Task: estimate the r2SCAN, corrected for spin-orbit coupling result for B2 ScIr (space group Pm-3m, No. 221).
Answer: formation enthalpy -1.10 eV atom⁻¹
Experiment gives it a formation enthalpy of -0.93 eV per atom (give or take 0.031, by direct synthesis calorimetry).